## rhombohedral NaYbS2 [No. 166]
revTPSS results
E_f: -1.71 eV atom⁻¹

## AlCl3 [C2/m]
DFT (LDA) results
E_f: -1.78 eV atom⁻¹
measured: formation enthalpy = -704.2 kJ/mol (298.15 K)

## MoPt2-type VPt2 [Immm]
BEEF-vdW, with its ensemble's spread results
E_f: -0.51 eV atom⁻¹
measured: formation enthalpy = -111.6 kJ/mol (direct synthesis calorimetry at 1473 K)

## tetragonal CoGa3 [No. 136]
MS2 results
E_f: -0.23 eV atom⁻¹
measured: formation enthalpy = -118 kJ/mol (give or take 0.023, by high-temperature direct synthesis calorimetry)

## cubic Co2TiSi [No. 225]
r²SCANh results
E_f: -0.71 eV atom⁻¹
measured: formation enthalpy = -245.6 kJ/mol (powder, 298 K, high-temperature direct synthesis calorimetry)

## tetragonal NaBH4 [No. 137]
DFT-PBEsol results
E_f: -0.33 eV atom⁻¹
measured: NaBH4 (Fm-3m): formation enthalpy = -188.6 kJ/mol (298 K)

## orthorhombic SrIn2O4 [No. 62]
r²SCAN0 results
E_f: -2.24 eV atom⁻¹

## orthorhombic BiO(IO3) [No. 29]
r²SCAN+D4 results
E_f: -0.84 eV atom⁻¹

## orthorhombic La3LuSe6 [No. 58]
HSE06+D3 results
E_f: -2.32 eV atom⁻¹

## calciotantite (CaTa4O11)
BEEF-vdW results
E_f: -2.95 eV atom⁻¹

## chalcopyrite MgSiP2 [I-42d]
revTPSS results
E_f: -0.46 eV atom⁻¹

## AuCu3-type LuPd3
DFT-r2SCAN results
E_f: -0.91 eV atom⁻¹

## rock-salt SrS [No. 225]
r²SCAN0 results
E_f: -2.54 eV atom⁻¹
measured: formation enthalpy = -473 kJ/mol (298 K, thermochemical tables)

## orthorhombic Na2SiO3 [No. 36]
PBE0 results
E_f: -2.44 eV atom⁻¹
measured: formation enthalpy = -1518.8 kJ/mol (298 K)

## hexagonal CrH [P63/mmc]
SCAN results
E_f: 0.05 eV atom⁻¹
measured: formation enthalpy = -6 kJ/mol (298 to 423 K)

## tetragonal HgF [No. 139]
PET-OMATPES (a learned potential that was trained on r²SCAN), at its own relaxed structure and not DFT's results
E_f: -1.34 eV atom⁻¹
measured: formation enthalpy = -485.34 kJ/mol for Hg2F2 (298 K)

## orthorhombic Na2Ga2GeS6 [No. 43]
LAK results
E_f: -1.01 eV atom⁻¹

## rhombohedral PdCrO2 [No. 166]
rVV10 results
E_f: -1.54 eV atom⁻¹

## alpha-ThSi2-type LaSi2
revPBE+D3 results
E_f: -0.76 eV atom⁻¹
measured: formation enthalpy = -183 kJ/mol (298 K)

## orthorhombic YFeO3 [Pnma]
RPBE results
E_f: -2.27 eV atom⁻¹

## filled skutterudite EuOs4Sb12
LAK results
E_f: -0.14 eV atom⁻¹

## rock-salt YbS [Fm-3m]
DFT-PBE results
E_f: -2.11 eV atom⁻¹
measured: formation enthalpy = -2.12 eV/atom (298 K)

## B1 AgCl
DFT-PBE results
E_f: -0.45 eV atom⁻¹
measured: formation enthalpy = -127 kJ/mol, or -0.6581 eV/atom (cubic, 298 K)

## monoclinic Eu2W3O12 [No. 15]
PBE+D3 results
remark: D3 may have made this false
E_f: -2.46 eV atom⁻¹

## antifluorite Rb2O
PBE0 results
E_f: -0.88 eV atom⁻¹
measured: formation enthalpy = -337 kJ/mol, or -1.16 eV/atom (cubic, 298 K)

## orthorhombic MoBr3 [No. 59]
optB86b-vdW results
E_f: -0.55 eV atom⁻¹
measured: MoBr3 (phase not stated): formation enthalpy = -283.7 kJ/mol (298.15 K, equilibrium measurements)

## gamma-Si3N4
DFT-HSE06 results
E_f: -1.05 eV atom⁻¹
measured: formation enthalpy = -776 kJ/mol, or -1.149 eV/atom (powder, oxide melt drop solution calorimetry)

## tetragonal RhSn2 [No. 140]
r²SCAN+rVV10, corrected for spin-orbit coupling results
E_f: -0.40 eV atom⁻¹

## CaGeO3 perovskite [Pnma]
DFT-PBE results
E_f: -2.21 eV atom⁻¹
measured: CaGeO3 (P-1): formation enthalpy = -2.66 eV/atom (298 K, thermochemical tables)

## rhombohedral Bi2MnTe4 [No. 166]
optB88-vdW results
E_f: -0.18 eV atom⁻¹

## monoclinic MnB4 [No. 14]
rev-vdW-DF2 results
E_f: -0.31 eV atom⁻¹

## monoclinic CaSi2O5
rev-vdW-DF2 results
E_f: -3.02 eV atom⁻¹
measured: CaSi2O5 (P-1): formation enthalpy = -2483 kJ/mol (by high-temperature oxide melt calorimetry)